DFT results

With rVV10, we obtain for Pt₃Se₄Te₂ in C2/m a V/N of 24 Å³ per atom.
With HSE06 hybrid DFT, we obtain for fluorite-type PtIn₂ ((111) in-plane biaxial strain of -1.2%) a V/N of 22 Å³ per atom. Measurements on unstrained PtIn2 (Fm-3m) find a volume of 21.48 Å³/atom (diffraction).
Calculations on Ga₂AlSbAs₂ in C222 with r2SCAN meta-GGA yield a V/N of 20 Å³ per atom.
Calculations on sodium yttrium oxide in P6₃/mmc (uniaxial strain ε = +2% along [112̄0]) with r2SCAN meta-GGA yield a V/N of 14 Å³ per atom. As measured, unstrained NaYO2 (C2/c) has a volume of 13.62 Å³/atom (diffraction).